{"compound": "Al", "space_group": "Fm-3m", "system": "-3.6% uniaxial strain along [111]", "method": "PBEsol", "remark": "doubtful: the cell may not be fully relaxed", "electron-phonon resistivity at 300 K [μΩ cm]": 2.2, "measured": "unstrained Al (fcc, Fm-3m): resistivity = 2.7 μΩ cm (298 K)"}
{"compound": "Ca2Zn3", "space_group": "Immm", "method": "PBEsol", "formation energy from the elements [eV per atom]": -0.25}
{"compound": "Al4InN4Sb", "space_group": "R3m, rhombohedral", "method": "PBEsol", "density of states within about 0.2 eV of the Fermi energy [states/eV per atom]": 0.097}
{"compound": "MgCuInSn", "space_group": "P3m1", "method": "LDA", "formation energy from the elements [eV per atom]": -0.04}
{"compound": "Zn7S6Se", "space_group": "R3m, rhombohedral", "method": "Stillinger-Weber (force field)", "lowest zone-center optical phonon frequency (negative if imaginary) [cm^-1]": 33.24}
{"compound": "ordered Al0.8Ga0.2As", "space_group": "Imm2, orthorhombic", "method": "GFN1-xTB (tight binding)", "bulk elastic modulus [GPa]": 65}
{"compound": "ordered GeS1.5Te0.5", "space_group": "Pm, monoclinic", "system": "lattice parameters set to Hf2S3Te values", "method": "r2SCAN+D3(BJ)", "lowest zone-center optical phonon frequency (negative if imaginary) [cm^-1]": 62.44}
{"compound": "NiRh3Ca2", "space_group": "R-3m, rhombohedral", "system": "ε_[1-100] = +2%, uniaxial", "method": "r2SCAN", "density of states within about 0.2 eV of the Fermi energy [states/eV per atom]": 0.815, "total energy per atom referenced to zero strain [meV per atom]": 2.921, "uniaxial normal stress (compression negative) [GPa]": 2.819}
{"compound": "anti-CdI2-type Ta2C", "method": "LDA", "volume per atom [Å^3/atom]": 13.4, "measured": "volume = 13.77 Å³/atom (293 K, diffraction)"}
{"compound": "ordered MgS0.2Te0.8", "space_group": "R3m, rhombohedral", "method": "r2SCAN", "electron band mass [m_e]": 0.28}
{"compound": "TiP", "space_group": "P-6m2, hexagonal", "method": "HISS", "lowest zone-center optical phonon frequency (negative if imaginary) [cm^-1]": 299.7}
{"compound": "Sc2MgO4", "space_group": "Cmce, orthorhombic", "method": "HLE17", "electron band mass [m_e]": 1.62}
{"compound": "Al2NP", "space_group": "P-4m2, tetragonal", "system": "ε_[100] = -2.4%, uniaxial", "method": "LDA", "total energy per atom referenced to zero strain [meV per atom]": 3.293, "uniaxial normal stress (compression negative) [GPa]": -2.956, "direction-averaged Drude plasma frequency [eV]": 2.207, "orientation-averaged ρλ product [10⁻¹⁶ Ω m²]": 50.42}
{"compound": "β-Mg2Si", "system": "+3% (110) biaxial strain", "method": "r2SCAN", "total energy per atom referenced to zero strain [meV per atom]": 15.75, "average in-plane stress (tensile positive) [GPa]": 3.765}
{"compound": "Ti3ZrSb2P2", "space_group": "P3m1, trigonal", "method": "PBEsol", "bulk elastic modulus [GPa]": 125}
{"compound": "GaAgGeSe4", "space_group": "I-4, tetragonal", "system": "+2.4% strain along [100], no Poisson relaxation", "method": "r2SCAN", "lowest zone-center optical phonon frequency (negative if imaginary) [cm^-1]": 46.55, "average high-frequency dielectric constant": 7.424, "long-wavelength refractive index n_∞ averaged over polarisation directions": 2.725}
{"compound": "CuNiCo", "space_group": "I4mm, tetragonal", "method": "AM05", "volume per atom [Å^3/atom]": 10.7}
{"compound": "Cr2La2O3S2", "space_group": "I4/mmm, tetragonal", "method": "HSE06", "remark": "not the ground state", "largest on-site spin moment [Bohr magnetons]": 3.279}
{"compound": "NbNi", "space_group": "P21/m", "method": "PBEsol", "mean bond length between the Nb site and its 14 nearest neighbours [Å]": 2.837}
{"compound": "GaBr2I", "space_group": "P-1", "method": "DD-r2SCANH", "theoretical direct gap E_g,dir [eV]": 5.513}
{"compound": "TiPtSi", "space_group": "F-43m", "method": "MS1", "theoretical E_gap [eV]": 1.19}
{"compound": "Cu2SrBaSi2", "space_group": "P-3m1, trigonal", "system": "lattice parameters set to BaCaCu2Si2 values", "method": "HSE06", "density of states within about 0.2 eV of the Fermi energy [states/eV per atom]": 0.635}
{"compound": "Al2CuAg", "space_group": "I-4m2, tetragonal", "method": "SCAN", "density of states within about 0.2 eV of the Fermi energy [states/eV per atom]": 0.338, "avg. Fermi velocity v_F [10⁵ m/s]": 9.821}
{"compound": "ordered Zr0.5Ti0.5Ge", "space_group": "P2/m, monoclinic", "method": "PBEsol", "formation energy from the elements [eV per atom]": -0.61}